PdMgLa (space group P6̄2m, No. 189) / PBE / volume per atom: 24.2 Å³/atom
epsilon-FeO₂H (space group Pmn2₁, No. 31) / PBE, unrelaxed / mean altermagnetic band splitting calculated with PBE: 0.111 eV / maximal altermagnetic spin-splitting energy at the GGA-PBE level: 0.54 eV / maximum site-resolved magnetic moment calculated with PBE: 3.46 Bohr magnetons
GdBO₃ (space group P2₁/m, No. 11) / r2SCAN / volume per atom: 11.5 Å³/atom; vs experimental value: GdBO3 (P63/mmc): volume 12.60 Å³/atom (diffraction)
IrSmBa₂O₆ (space group Fm3̄m, No. 225) / PBE / volumetric mass density: 7.67 g/cm³ / energy above the lowest-energy combination of other phases: -47 meV atom⁻¹ / density of states at the Fermi energy: 0.30 per eV per atom
WHI₂ (space group Cmcm, No. 63) / r²SCAN+U+rVV10 / net magnetization: 0.00 μB/atom
S₂Br₃ClO₃ (space group P1̄, No. 2) / r²SCAN+D4 / volume per atom: 25.9 Å³/atom
Lu₃LaTeSe₅ (space group P1, No. 1) / optB86b-vdW / net magnetization: 0.00 μB/atom
AcLiGeO₄ (space group I4̄, No. 82) / r2SCAN / net magnetization: 0.00 μB/atom